Rb2HfSe3 (Cmcm, No. 63) / r²SCAN+rVV10 / volume: 33.5 Å³ per atom
Tl2AgPuCl6 (P21/c, No. 14) / r²SCAN+U / volume: 29.4 Å³ per atom
Fe7Si (I4/mmm, No. 139) / r²SCAN / volume: 11.5 Å³ per atom
Sc2ZrNi3 (Cmmm) / r²SCAN / volume: 15.9 Å³ per atom
inverse spinel MgFe2O4 (P4122, No. 91) / r²SCAN+U / volume: 10.5 Å³ per atom [experimental value: volume 9.98 Å³/atom (diffraction)]
Ca2CuO2Br (R-3m, No. 166) / r²SCAN / volume: 19.0 Å³ per atom
C54 TiSi2 (Fddd) / r²SCAN / volume: 14.0 Å³ per atom [experimental value: volume 14.14 Å³/atom (diffraction)]
Mn3PdP2 (Pmc21) / r²SCAN / volume: 14.2 Å³ per atom
Sr2PdAuN (P4/mmm, No. 123) / r²SCAN / volume: 22.2 Å³ per atom
CoPd6Zn (P4/mmm) / r²SCAN / volume: 14.4 Å³ per atom
Hf2IrAl3 (P63/mmc, No. 194) / r²SCAN / volume: 16.6 Å³ per atom
LiRuGa2 (Fm-3m, No. 225) / r²SCAN / volume: 13.5 Å³ per atom [experimental value: volume 14.03 Å³/atom (diffraction)]
MgAu5Al (P4/mmm, No. 123) / r²SCAN / volume: 17.9 Å³ per atom
Rb4CaPu3O8 (R-3m, No. 166) / r²SCAN+U / volume: 18.1 Å³ per atom
ZrTa4Mo5 (P4/mmm, No. 123) / r²SCAN / volume: 17.0 Å³ per atom
FrF4 (P21/c, No. 14) / r²SCAN / volume: 21.6 Å³ per atom
perovskite SrPuO3 / r²SCAN / volume: 15.7 Å³ per atom
ScNi3C (Pm-3m, No. 221) / r²SCAN / volume: 11.3 Å³ per atom
ZnNiCr4S8 (F-43m, No. 216) / r²SCAN / volume: 17.5 Å³ per atom
ZrNb2Ge (Cmcm, No. 63) / r²SCAN / volume: 18.5 Å³ per atom
K2ScPaTe4 (P2/m, No. 10) / r²SCAN+rVV10 / volume: 33.8 Å³ per atom
La4Mg3Al (R-3m) / r²SCAN / volume: 30.3 Å³ per atom
Sr3BiAlO6 (P21/c) / r²SCAN / volume: 14.8 Å³ per atom
Cs2NbBr2Cl4 (I4/mmm, No. 139) / r²SCAN+rVV10 / volume: 31.3 Å³ per atom